{"formula": "orthorhombic La₂Pt", "sg": "Pnma", "xc": "DFT (r2SCAN)", "theoretical band gap [eV]": 0.00}
{"formula": "Li3Ga2", "sg": "R-3m", "xc": "DFT (r2SCAN)", "volume [Å³ per atom]": 14.9, "experiment": "volume = 15.30 Å³/atom (diffraction)"}
{"formula": "RaPd2P2", "sg": "P4/mmm", "xc": "linear response in PBEsol", "electron-phonon coupling λ": 0.33}
{"formula": "tetragonal LaPd₂Zn₂", "sg": "I4/mmm", "xc": "a learned potential, on a structure that the potential relaxed and DFT didn't", "volume by a learned potential, on a structure that it relaxed and DFT didn't [Å³ per atom]": 19.16, "formation energy by a learned potential, on a structure that it relaxed and DFT didn't [eV per atom]": -0.665, "energy above rivals by a learned potential, on a structure that it relaxed and DFT didn't [meV per atom]": 49}